First-principles data

Within PET-MAD-S 1.6 (machine-learned potential), Nb$_5$Ta$_4$W in #38 is found to have an average volume per atom of 18 Å³/atom.

strontium nitride fluoride (Sr$_2$NF) in #227 was studied in r2SCAN, where its average volume per atom equals 19 Å³/atom.

Within r2SCAN, AgIn$_4$La$_5$ in #123 is found to have an average volume per atom of 30 Å³/atom.

MgPt$_2$SnSr in #119 was studied in PET-MAD-S 1.6 (machine-learned potential), where its average volume per atom equals 22 Å³/atom.

Within MACE-MPA-0 (machine-learned potential), Ta$_3$V in #225 is found to have an average volume per atom of 17 Å³/atom.

Experiment gives CeN2Sr (R-3m) a volume of 17.00 Å³/atom (diffraction). Within MACE-MPA-0+D3(BJ) (machine-learned potential), CeN$_2$Sr in #166 is found to have an average volume per atom of 17 Å³/atom.

Within r2SCAN+D3(BJ), ordered InSe$_{0.125}$S$_{0.875}$ in #160 is found to have an average volume per atom of 27 Å³/atom.

In the lab, Ba3Ge4 (Cmmm) shows a volume of 31.12 Å³/atom (diffraction). Within r2SCAN, Ba$_3$Ge$_4$ in #71 is found to have an average volume per atom of 31 Å³/atom.

Y4Si3Ge3 in Cm was studied in r2SCAN, where its average volume per atom equals 21 Å³/atom.

Within SevenNet-0 (machine-learned potential), Mo$_3$Nb$_2$Ta in #123 is found to have an average volume per atom of 17 Å³/atom.

Within PET-OMat-S (machine-learned potential), In$_2$O$_7$V$_2$ in #12 is found to have an average volume per atom of 14 Å³/atom.

Within MACE-MPA-0 (machine-learned potential), O$_8$Sr$_2$Zr$_3$ in #12 is found to have an average volume per atom of 16 Å³/atom.

Pb2TiRuO6 in Pm was studied in SCAN+rVV10, where its average volume per atom equals 14 Å³/atom.

ZrAu in P4/mmm was studied in MACE-MPA-0 (machine-learned potential), where its average volume per atom equals 20 Å³/atom.

Within PBEsol, Nb3MoCN2 in Immm is found to have an average volume per atom of 12 Å³/atom.

Al$_3$GaS$_2$Se$_3$ in #8 was studied in MACE-MPA-0 (machine-learned potential), where its average volume per atom equals 21 Å³/atom.

Within r2SCAN, NiF3 in R-3 is found to have an average volume per atom of 11 Å³/atom.

Within MACE-MPA-0 (machine-learned potential), CoPd2 in C2/m is found to have an average volume per atom of 14 Å³/atom.

Pb$_3$S$_3$SeSn in #160 was studied in PET-OMAD-S (machine-learned potential), where its average volume per atom equals 26 Å³/atom.

Cs4RhO4 in C2/m was studied in PBEsol, where its average volume per atom equals 24 Å³/atom.

Within MACE-MPA-0 (machine-learned potential), Al$_3$Pt$_4$Sc in #166 is found to have an average volume per atom of 16 Å³/atom.

As measured, Ag2GeS3 (Cmc21) has a volume of 22.06 Å³/atom (diffraction). Ag$_2$GeS$_3$ in #14 was studied in PBEsol, where its average volume per atom equals 21 Å³/atom.

Within SevenNet-l3i5 (machine-learned potential), LaAuCuGa2 in P4/nmm is found to have an average volume per atom of 20 Å³/atom.

Cu2CdI4 in Fmm2 was studied in r2SCAN, where its average volume per atom equals 33 Å³/atom.